Computed values

According to r²SCAN+rVV10, monoclinic Ag₈Hg₃Ge₄OsTe₈S₈ in C2 has a magnetization M of 0.00 μ_B/atom.
According to DFT (r2SCAN), the (331) pyrochlore Gd₂Hf₂O₇ surface has an E_surf of 1.33 J/m2.
According to DFT (r2SCAN), tetragonal BaLa₂ZnO₅ in I4/mcm has a Wulff shape elongation of 1, an equilibrium crystal shape (ECS) flatness of 1.046, a Wulff area fraction of the main facet family of 29 %, an average surface energy of the equilibrium crystal shape of 1.00 J/m2, a formation energy of a 5 nm nanoparticle of -2.949 eV per atom and an equilibrium morphology sphericity of 0.96.
At the DFT (r2SCAN) level, the (100) tetragonal Sc₁₆RhAl₄₇ surface in I4/mmm shows an E_surf of 1.57 J/m2.
At the DFT (r2SCAN) level, the (031) surface of Ti2Rh5Ga in Pbam shows an E_surf of 2.41 J/m2.
At the the study of a defect (r²SCAN, against HSE06's band edges) level, the Sᵢ defect in tetragonal MgBeSn₂P₄ in I4̄ shows a defect formation energy for a midgap Fermi level, minimized over the allowed atomic chemical potentials of 2.97 eV and a formation energy of the interstitial with the Fermi level at midgap, referenced to the pure element of 0.94 eV.
At the r²SCAN+rVV10 level, monoclinic Ga₂TeS₂ in Cc shows a mass per unit volume of 4.51 g/cm3, an energy relative to the most stable decomposition products of 71 meV/atom and a cohesive energy of 3.56 eV per atom.
At the DFT (r2SCAN) level, the Mgᵢ defect in cubic CuGa₅O₈ in F4̄3m (remark: with one Ga atom pushed out of its site) shows an insertion voltage for a single Mg atom of -0.12 V and a change in cell volume induced by one extra magnesium atom of 20.4 Å3.
According to r²SCAN+U, tetragonal LiNiNbO₄ in P4₃22 has a bulk modulus B0 of 123 GPa.
At the r²SCAN+rVV10 level, Na3BiO4 in P2/c shows a formation energy from the elements of -1.57 eV per atom. In the lab, it shows a formation enthalpy of -288 kcal/mol (298 K).
At the G0W0 from r²SCAN level, tetragonal ZnBeO₂ in I4̄2d shows a theoretical G0W0 band gap of 5.51 eV.
At the hybrid DFT (HSE06) level, RbCu5S3 in Pmma shows a theoretical bandgap of 1.11 eV.
At the DFT (r2SCAN) level, the (010) monoclinic Sr₅Sn₂N₆ surface in C2/c shows an E_surf of 0.83 J/m2.
According to r²SCAN+U, Ti6Nb17MoO36 in P1 has a formation energy from the elements of -2.80 eV per atom.
At the r²SCAN+rVV10 level, tetragonal Y₂SnSe in I4₁/amd shows a volume per atom of 27.0 A^3/atom.
According to an estimate of Ce³⁺'s light (r²SCAN+U ΔSCF and a learned potential's force constants), Y3Si6N11 in P4bm has an estimated Ce³⁺ Stokes shift of 0.34 eV and an estimated bandwidth of each component of the Ce³⁺ emission doublet at 300 K of 263 meV.